Calculated properties

r2SCAN+D4 run on Cl2 H4 P2 in C2/m finished: volume = 16.1 Å³ per atom
r2SCAN run on Cr2 O1 Rb1 Se2 in P4/mmm finished: formation energy = -1.39 eV per atom
r2SCAN+rVV10 run on Br1 Cs2 I3 Mg1 in Immm finished: density = 4.23 g/cm³, energy above competing phases = 21 meV/atom, cohesive energy = 2.97 eV/atom
r2SCAN run on Ag1 As2 Cs1 Pd1 in P2₁/m finished: bulk modulus = 16 GPa
r2SCAN run on Mo2Fe3Si in P63/mmc finished: density = 8.44 g/cm³, energy above competing phases = 23 meV/atom, cohesive energy = 5.17 eV/atom, states at Fermi level = 0.50 per eV per atom
PBEsol+DMFT at 600 K run on Cd1 Mn4 O5 in I4/m, double counting: following, kelvin: 600 finished: magnetic ions' share of the states at the poorer edge of the gap by DMFT, taken as 0 if there is no gap or a wide band sets it = 0.0 %, mean lasting moment of the Mn atoms by DMFT = 4.8 μB
HSE06 run on Hf2 Mg1 O5 in Imm2 finished: formation energy = -3.31 eV per atom
r2SCAN+rVV10 run on F2 O1 Ti1 in P3₁21 finished: theoretical band gap = 3.46 eV; vs measured: F2 O1 Ti1 (cubic, Pm-3m): band gap 2.97 eV (powder, UV-Vis diffuse reflectance)
r2SCAN+U run on Be1 Cl4 Mn1 in Pc finished: density = 2.30 g/cm³, energy above competing phases = 43 meV/atom
r2SCAN+rVV10 run on Bi1 Ca1 Rb1 in P4/nmm finished: bulk modulus = 19 GPa
r2SCAN run on Ga1 Rh3 Y2 in R3̄m finished: volume = 17.7 Å³ per atom
r2SCAN+U run on BaCoTeO6 in C2/c finished: density = 5.38 g/cm³, energy above competing phases = 3 meV/atom
r2SCAN+U run on Fe1 Li1 O4 in P4₂/n finished: formation energy = -0.87 eV per atom
r2SCAN run on Tl2SeO3 in Cmc21 finished: density = 6.93 g/cm³, energy above competing phases = 38 meV/atom, cohesive energy = 3.41 eV/atom
r2SCAN+rVV10 run on Cu1 Hg2 In1 Se4 in Cm finished: volume = 26.4 Å³ per atom
r2SCAN run on Cu3 Rh2 Sr1 in P6/mmm finished: volume = 16.2 Å³ per atom